Calculated properties

| formula | symmetry | case | theory | volume [Å³/atom] | experimental value |
|---|---|---|---|---|---|
| CaSnMoO6 | P312 | - | SevenNet-0 (machine-learned potential) | 14 | - |
| Sr₂PbHfO₆ | Fm-3m, #225 | - | DFT-r2SCAN | 14 | - |
| Sr₂HfZrO₆ | I4/m, #87 | -1% biaxial strain parallel to (001) | DFT-PBE | 14 | - |
| InGaS₃ | R32, #155 | - | MACE-MPA-0 (machine-learned potential) | 21 | - |
| C15 CaPd2 | Fd-3m | - | PET-OMat-S (machine-learned potential) | 19 | - |
| CsPbSnI₅ | Fmmm, #69 | - | DFT-PBE | 45 | - |
| RuV₂WO₁₀ | Pmn2₁, #31 | +1% biaxial strain parallel to (001) | DFT-PBE | 16 | - |
| B2 YRh | Pm-3m | at 4 GPa | MACE-MPA-0 (machine-learned potential) | 20 | YRh (Pm-3m) at ambient pressure: volume 19.77 Å³/atom (diffraction) |
| Sc₂InGaO₆ | R3, #146 | +2.4% [11-20] uniaxial strain | DFT-PBEsol | 11 | - |
| Hf₅S₃Se₇ | Cm, #8 | - | rev-vdW-DF2 | 24 | - |
| WMoTe4 | P21/m | -1.6% biaxial strain in the (001) plane | PBE+D3(BJ) | 24 | - |
| CdZn3S3Se | Cm | +1.6% biaxial strain in the (001) plane | Stillinger-Weber (force field) | 22 | - |
| Ga₂PAs | P3m1, #156 | at a pressure of 4.5 GPa | DFT-PBE | 21 | - |
| Ba2ZrTiO6 | Fm-3m | -0.5% uniaxial strain along [110] | DFT (LDA) | 13 | - |
| fluorite-type BaCl₂ | - | +0.75% [001] uniaxial strain | PET-MAD-S 1.6 (machine-learned potential) | 33 | unstrained BaCl2 (Fm-3m): volume 32.95 Å³/atom (diffraction) |
| ReO2 | P42/mnm | - | PET-OMat-S (machine-learned potential) | 11 | ReO2 (Pbcn): volume 10.41 Å³/atom (diffraction) |